an orthorhombic O2Ti(001) slab (#62) (slab thickness = 4.5 Å) was studied in GGA-PBEsol, where its calculated band gap E_g equals 2.25 eV. As measured, bulk O2Ti (anatase, I41/amd) has a band gap of 3.14 eV (powder, single-beam photoacoustic spectroscopy).